Calculated properties

GaInP₂ (P3m1), pressure: 0.5 GPa by GGA-PBEsol (remark: without LO-TO splitting) => top zone-centre optical mode 356 cm-1; vs lab value: GaInP2 (alloy, F-43m) at ambient pressure: highest zone-centre phonon 372 cm⁻¹ (infrared transmission)
Hg4ZnS4Se (R3m), on the lattice of Cd4ZnS4Se by GGA-PBEsol (remark: without LO-TO splitting) => top zone-centre optical mode 319 cm-1
ZrIr2Ga (I4/mmm) by r²SCAN (remark: without LO-TO splitting) => top zone-centre optical mode 236 cm-1
Ti6CuPd (Pm-3) by EAM (force field) (remark: without LO-TO splitting) => top zone-centre optical mode 417 cm-1
SnGeO₂ (P4/nmm), uniaxial strain ∥ [100]: -1% by rVV10 (remark: without LO-TO splitting) => top zone-centre optical mode 506 cm-1
Au3CuAg2 (C2/m), +3% uniaxial strain along [010], other dimensions held by PET-MAD-S 1.6 (machine-learned potential) (remark: without LO-TO splitting) => top zone-centre optical mode 154 cm-1
L12 titanium trialuminide (Pm-3m), (001) biaxial strain, ε = -0.5% by PET-MAD-S 1.6 (machine-learned potential) (remark: without LO-TO splitting) => top zone-centre optical mode 369 cm-1
KC (Immm) by GGA-PBEsol (remark: without LO-TO splitting) => top zone-centre optical mode 1842 cm-1; vs lab value: KC (I41/acd): highest zone-centre phonon 1821 cm⁻¹ (powder, Raman)
AlSnTe3 (P-31m) by DFT-LDA (remark: without LO-TO splitting) => top zone-centre optical mode 281 cm-1
In₃PtLa (I4mm) by r²SCAN (remark: without LO-TO splitting) => top zone-centre optical mode 188 cm-1
Al₃Sc₅N₈ (P4mm) by GGA-PBEsol (remark: without LO-TO splitting) => top zone-centre optical mode 769 cm-1
MoNb₃S₅Se₃ (P3m1) by GFN1-xTB (tight binding) (remark: doubtful: it relaxed to a cell whose proportions differ from the given one's by over 8%; without LO-TO splitting) => top zone-centre optical mode 391 cm-1